First-principles data

Within r2SCAN meta-GGA, trigonal Sn3Ge8Pb (P3m1, trigonal) (-1.5% (11-20) biaxial strain) is found to have a lowest optical-branch frequency at the BZ center (negative for an imaginary mode) of 25.79 cm^-1.
tetragonal AuZn (I4_1/amd, tetragonal) was studied in WC, where its average volume per atom equals 15.5 A^3/atom. In the lab, AuZn (Pm-3m) shows a volume of 16.23 Å³/atom (diffraction).
Within r²SCAN+SOC, monoclinic Ta2Nb4CN2 (C2, monoclinic) is found to have an average volume per atom of 13.5 A^3/atom.
Within HSE06 hybrid DFT, AgGaGeSe4 (I-4) (+2.4% uniaxial strain along [100]) is found to have a calculated E_g of 2.12 eV. Measurements on unstrained AgGaGeSe4 (tetragonal) find a band gap of 2.27 eV.
rhombohedral K3RbBeAs2 (R3m, rhombohedral) was studied in SevenNet-l3i5+D3(BJ) (machine-learned potential), where its bulk modulus equals 17 GPa.
Within DFT (PBEsol), HfAgSn (P63mc) is found to have an average volume per atom of 19.8 A^3/atom.
Within DFT (PBEsol), Y2AlSi2 (Immm) (-1% biaxial strain in the (001) plane) is found to have a lowest optical-branch frequency at the BZ center (negative for an imaginary mode) of 148.5 cm^-1.
hexagonal YAuSi (P6_3mc, hexagonal) was studied in SCAN (remark: doubtful), where its average DOS within approximately ±0.2 eV of the Fermi level equals 0.437 states/eV per atom.
Cd3HgTe4 (R3m) was studied in HSE06 hybrid DFT, where its calculated E_g equals 0.90 eV. In the lab, Cd0.75Hg0.25Te (alloy, F-43m) shows an optical gap of 1.15 eV (film, electrodeposited as x = 0.72, annealed at 300 C with Hg loss, optical absorption).
Within r2SCAN meta-GGA, monoclinic MoI3 (C2/m, monoclinic) is found to have a calculated E_g of 1.94 eV.
Within SCAN+rVV10, cubic Ca2AlTaO6 (Fm-3m, cubic) is found to have an average volume per atom of 11.2 A^3/atom.
orthorhombic Y2Si3Al3 (Pmmm, orthorhombic) (keeping the Y2Ga3Al3 lattice) was studied in DFT (PBEsol), where its average DOS within approximately ±0.2 eV of the Fermi level equals 0.465 states/eV per atom.
orthorhombic Zn2Cd2SSeTe2 (Fmm2, orthorhombic) was studied in Stillinger-Weber (force field), where its Voigt–Reuss–Hill shear modulus equals 27.07 GPa, its polycrystalline Young's modulus (Hill) equals 70.50 GPa, its highest zone-center phonon frequency of the computed cell equals 402.6 cm^-1, its energy relative to the composition-weighted average of Cd4SSeTe2 and Zn4SSeTe2 in their I-42m forms equals 11.58 meV atom⁻¹, its ν (Hill average) equals 0.302 and its v_L (polycrystal) equals 4.164 km/s.
Within HSE06 hybrid DFT, cubic Mn3ZnO4 (P-43m, cubic) (remark: not the ground state) is found to have a formation energy of -1.75 eV/atom.
cubic Hf3ZrIr4As4 (P-43m, cubic) was studied in AM05, where its Voigt–Reuss–Hill shear modulus equals 65.29 GPa, its polycrystalline Young's modulus (Hill) equals 174.4 GPa, its highest zone-center phonon frequency of the computed cell equals 243.7 cm^-1, its energy relative to the composition-weighted average of ZrIrAs and HfIrAs in their F-43m forms equals -0.223 meV atom⁻¹, its ν (Hill average) equals 0.336 and its v_L (polycrystal) equals 4.568 km/s.
Within rVV10, NbS2 (R-3m) (-1.5% biaxial strain in the (0001) plane) is found to have an average DOS within approximately ±0.2 eV of the Fermi level of 0.599 states/eV per atom, a mean Fermi velocity ⟨v_F⟩ of 4.317 10⁵ m/s, a strain energy E_s of 4.746 meV atom⁻¹ and a mean in-plane stress (negative in compression) of -2.597 GPa.
trigonal CdHgBe2Te4 (P3m1, trigonal) was studied in GW (G0W0 from r²SCAN), where its calculated direct gap E_g,dir equals 1.476 eV.
Within MACE-MPA-0 (machine-learned potential), rhombohedral TiSn3S5Se3 (R3m, rhombohedral) is found to have a lowest optical-branch frequency at the BZ center (negative for an imaginary mode) of 46.30 cm^-1.
Within r2SCAN meta-GGA, Pb3CdSSe3 (R3m) is found to have an a of 4.239 Å, a lattice constant c of 41.63 Å, a density of 7.713 g/cm³ and a mean NN distance of 2.970 Å.
Within SevenNet-l3i5 (machine-learned potential), cubic BeGaB (F-43m, cubic) is found to have a v_L (polycrystal) of 7.095 km/s, a transverse sound velocity v_t of the polycrystalline aggregate of 2.452 km/s and a θ_D from elastic constants of 381.9 K.
Within DFT-LDA, NaCl-type NaBr (+2% strain along [110], no Poisson relaxation) is found to have a calculated E_g of 3.95 eV. In experiments on unstrained NaBr (NaCl structure, Fm-3m), the band gap is 7.5 eV.
rhombohedral Ti3Bi2 (R-3m, rhombohedral) was studied in DFT (PBEsol), where its formation energy equals -0.24 eV/atom.
rhombohedral La6MoO12 (R-3, rhombohedral) (at a pressure of 6 GPa) was studied in r2SCAN meta-GGA, where its total (electronic + ionic) dielectric constant equals 24.1.
triclinic Si4S7O (P1, triclinic) was studied in DFT (PBEsol), where its average volume per atom equals 20.9 A^3/atom.
Within HSE06 hybrid DFT, TaRuCo (P63/mmc) (at 9 GPa) is found to have a lowest optical-branch frequency at the BZ center (negative for an imaginary mode) of 102.7 cm^-1.
Within DFT (PBEsol), hexagonal NaCuSe (P-6m2, hexagonal) is found to have an average DOS within approximately ±0.2 eV of the Fermi level of 0.041 states/eV per atom, a Voigt–Reuss–Hill shear modulus of 19.89 GPa, a polycrystalline Young's modulus (Hill) of 51.94 GPa, an elastic tensor component C11 of 127.7 GPa, an elastic tensor component C12 of 64.29 GPa and an elastic tensor component C13 of 10.85 GPa.
tetragonal MoIrGeSi (P4mm, tetragonal) was studied in r2SCAN meta-GGA, where its average DOS within approximately ±0.2 eV of the Fermi level equals 0.545 states/eV per atom, its mean Fermi velocity ⟨v_F⟩ equals 5.111 10⁵ m/s, its direction-averaged Drude plasma frequency equals 6.290 eV, its Drude ħω_p (ab-plane component) equals 6.569 eV, its c-axis unscreened plasma energy equals 5.692 eV and its mean ρ_0 × λ over crystal directions equals 8.254 10⁻¹⁶ Ω m².
InGa2Te2Se (Cm) was studied in rVV10, where its average volume per atom equals 31.6 A^3/atom.
KC2N2Br (C2/m) was studied in PET-MAD-S 1.6 (machine-learned potential), where its formation energy equals -0.02 eV/atom.
stannite CuZn2InS4 (I-42m, tetragonal) (+0.8% [110] uniaxial strain) was studied in HSE06 hybrid DFT, where its strain averaged over the two transverse directions equals -0.241 %.
Within r²SCAN+rVV10, orthorhombic Li2Ag2TiSe4 (C222, orthorhombic) is found to have an average volume per atom of 25.8 A^3/atom.
Within SOGGA, monoclinic Ti2Ag3 (C2/m, monoclinic) is found to have a total magnetic moment per atom of 0.40 μB/atom.